Calculated properties

MgGeN2 (magnesium germanium nitride) (P3m1) was studied in LDA, where its volume equals 11.7 Å³/atom. monoclinic WO2 (P21/c) (on the lattice of HfO2) was studied in LDA, where its density of states within about 0.4 eV of the Fermi level equals 0.706 states/eV per atom. FeSi-type manganese silicide (+3% uniaxial strain along [110]) was studied in AM05, where its net moment equals 0.46 μB/atom. Experiment gives unstrained MnSi (P213) a saturation moment per atom of 0.2 μB (below Curie temperature). Within LDA, ordered InP0.5As0.5 (P-4m2) (+1.5% uniaxial strain along [001]) is found to have a lowest optical phonon at the zone centre (negative if imaginary) of 56.83 cm⁻¹. CaCl2 (R-3m) (on the lattice of CdCl2) was studied in PBE+D3(BJ), where its hole mass (harmonic mean over directions) equals 1.117 m_e. Within GGA-PBE, NbIr (Pmma) is found to have a density of states within about 0.2 eV of the Fermi level of 0.986 states/eV per atom. Within PBE+D3(BJ), HfSSe (P3m1) (+2% uniaxial strain along [11-20]) (remark: without LO-TO splitting) is found to have a top optical phonon of 300 cm-1. Within PBE+D3(BJ), TiMo3S8 (Imm2) is found to have a density of states within about 0.4 eV of the Fermi level of 0.301 states/eV per atom. La2ScAlO6 (R-3) (-1% biaxial strain in the (0001) plane) was studied in GGA-PBEsol (remark: doubtful), where its hole mass (harmonic mean over directions) equals 1.633 m_e. Within GGA-PBE, SrMg2N2 (P-3m1) (-3.6% biaxial strain in the (0001) plane, other dimensions held) (remark: without LO-TO splitting) is found to have a top optical phonon of 506 cm-1. Within WC, YAl3N4 (Pm-3m) is found to have a volume of 10.4 Å³/atom. Within LDA, Ta2O5 (ditantalum pentoxide) (Cmmm) (-1.6% uniaxial strain along [001]) is found to have a calculated band gap of 1.86 eV. In the lab, unstrained Ta2O5 (phase not stated) shows a band gap of 4.2 eV (300 K). Within PET-MAD-S 1.6 (machine-learned potential), HfTiN (Cmmm) (-3% biaxial strain in the (100) plane) is found to have an energy relative to the unstrained cell of 37.58 meV/atom and a mean in-plane stress, positive in tension of -15.32 GPa. Within SCAN, WZrSSe3 (P3m1) (remark: doubtful: it includes the strain energy of another functional's geometry) is found to have an energy of formation of -0.92 eV/atom. fcc titanium was studied in r²SCAN, where its density of states within about 0.2 eV of the Fermi level equals 1.567 states/eV per atom, its mean Fermi velocity equals 3.482 10⁵ m/s, its shear modulus (Hill average) equals 39.09 GPa, its Young's modulus (Hill average) equals 105.0 GPa and its energy relative to the hcp structure equals 71.55 meV/atom. Experimentally, Ti (hcp, P63/mmc) has a Young's modulus of 110 GPa. Experimentally, Ti (α hcp, P63/mmc) has a shear modulus of 43 GPa. Within PBE+D3(BJ), ScInSiS (P3m1) is found to have an energy of formation of -0.63 eV/atom. Within PET-MAD-S 1.6 (machine-learned potential), PdTe2 (palladium ditelluride) (P-3m1) (at 2 GPa) is found to have a volume of 24.3 Å³/atom. In experiments on PdTe2 (P-3m1) at ambient pressure, the volume is 23.90 Å³/atom (113 K, diffraction). SrPbZrTiO6 (P4mm) was studied in GGA-PBEsol, where its volume equals 13.2 Å³/atom. Cd2HgSTe2 (P3m1) was studied in GGA-PBE, where its elastic constant C44 equals 11.28 GPa, its Poisson's ratio (Hill average) equals 0.346, its longitudinal speed of sound in a polycrystal equals 3.063 km/s, its transverse speed of sound in a polycrystal equals 1.486 km/s and its elastic Debye temperature equals 154.3 K. Within GGA-PBEsol, TiMoCN (Cm) (-2.4% biaxial strain in the (001) plane) is found to have a lattice constant a of 4.973 Å, a lattice constant b of 8.639 Å, a lattice constant c of 5.716 Å, a density of 6.890 g/cm³, a mean distance to the nearest neighbour of 2.000 Å and a shortest distance from C to its first shell of neighbours of 1.965 Å. SnGeSiO6 (P2) was studied in GGA-PBEsol, where its lattice constant a equals 5.365 Å, its lattice constant b equals 5.992 Å, its lattice constant c equals 5.496 Å, its density equals 3.369 g/cm³, its mean distance to the nearest neighbour equals 1.692 Å and its β of the conventional cell equals 118.4 °. Within SevenNet-0 (machine-learned potential), TiAg3 (Pm-3m) is found to have a lowest optical phonon at the zone centre (negative if imaginary) of 101.0 cm⁻¹. ordered GaTe0.5Se0.5 (P6_3mc) (-3% biaxial strain in the (0001) plane) was studied in PET-MAD-S 1.6+D3(BJ) (machine-learned potential), where its volume equals 26.0 Å³/atom. Within PET-OMat-S (machine-learned potential), NiInSn (F-43m) (remark: without LO-TO splitting) is found to have a top optical phonon of 164 cm-1.